First-principles data

Task: estimate the WC result for the strontium tin selenide SrSnSe2 in P4/mmm.
Answer: volume 28 Å³ per atom

Task: estimate the DFT (PBEsol) result for Mg3Pt3Ga2 intermetallic in Immm.
Answer: volume 15 Å³ per atom

Task: estimate the rVV10 result for C6H16O4P2 in P-1 (at 4 gigapascals).
Answer: volume 8 Å³ per atom
As measured, C6H16O4P2 (P-1) at ambient pressure has a volume of 9.21 Å³/atom (294 K, diffraction).

Task: estimate the r2SCAN+D3(BJ) result for C23H11F5O2S2 in P-1 (at 2 GPa).
Answer: volume 9 Å³ per atom
Experiment gives C23H11F5O2S2 (P-1) at ambient pressure a volume of 11.21 Å³/atom (293 K, diffraction).

Q: What does DFT (LDA) give for Ti2PSb in P63/mmc?
A: The volume is 17 Å³ per atom.

Task: estimate the hybrid DFT (HSE06) result for Co2NiAl2 intermetallic in R3m (remark: doubtful).
Answer: volume 12 Å³ per atom

Q: What does MACE-MPA-0 (machine-learned potential) give for AgCuTeO4 in I-4 (remark: doubtful: it relaxed to a cell whose proportions differ from the given one's by over 8%)?
A: The volume is 17 Å³ per atom.

Q: What does MACE-MPA-0 (machine-learned potential) give for Gd3SbO7 in Cmcm?
A: The volume is 14 Å³ per atom.

Task: estimate the DFT (r2SCAN) result for Hg4ZnSeTe4 in R3m ([0001] axis strained uniaxially by +0.5%).
Answer: volume 33 Å³ per atom

Q: What does DFT (r2SCAN) give for the lead tin mercury sulfide Pb2Sn2HgS5 in Cm (Cm ordering, 14% unlike pairs)?
A: The volume is 26 Å³ per atom.

Q: What does DFT (r2SCAN) give for Ag4Au4Al intermetallic in Cm?
A: The volume is 17 Å³ per atom.

Q: What does GFN1-xTB (tight binding) give for cubic boron nitride (biaxially strained by -2% in the (111) plane)?
A: The volume is 6 Å³ per atom.
As measured, unstrained BN (F-43m) has a volume of 5.91 Å³/atom (diffraction).

Q: What does MACE-MPA-0 (machine-learned potential) give for CoCu intermetallic in Cmmm (at 2 gigapascals)?
A: The volume is 11 Å³ per atom.

Task: estimate the DFT (PBEsol) result for Na3SbF6 in R3.
Answer: volume 14 Å³ per atom

Q: What does DFT (r2SCAN) give for Pb2Si5C5Sn2 in R3m?
A: The volume is 17 Å³ per atom.

Q: What does vdW-DF3-opt2 give for Zr2NiSbP in P63/mmc?
A: The volume is 18 Å³ per atom.